Simulation summary

1. CuBiP2Se6 (P-31c): r2SCAN+rVV10 mean atomic volume 24.6 Å3/atom [experiment: volume 24.57 Å³/atom (293 K, diffraction)]
2. SnPdSe3 (C2/m): r2SCAN+rVV10 mean atomic volume 26.5 Å3/atom
3. Zn2CaN2 (P-3m1): r²SCAN mean atomic volume 12.3 Å3/atom
4. 1T-ZrTe2 (P-3m1): r2SCAN+rVV10 mean atomic volume 30.9 Å3/atom
5. Rh3In2S2 (R-3m): r2SCAN+rVV10 mean atomic volume 17.6 Å3/atom
6. ReY2O5 (P4/n): r²SCAN mean atomic volume 12.7 Å3/atom
7. Ni2MnAs (Fm-3m): r²SCAN mean atomic volume 12.3 Å3/atom
8. In2Sr2S5 (P-3m1): rev-vdW-DF2 mean atomic volume 27.2 Å3/atom
9. ZrSiO4 (I41/amd): r2SCANh mean atomic volume 10.9 Å3/atom [experiment: volume 10.86 Å³/atom (diffraction)]
10. AlHg2CuTe4 (Pmn2_1): r²SCAN mean atomic volume 31.2 Å3/atom
11. Zr3Sc2N4 (P-3m1): r²SCAN mean atomic volume 13.1 Å3/atom
12. Fe3Pd4Cu (P4/mmm): r²SCAN mean atomic volume 13.6 Å3/atom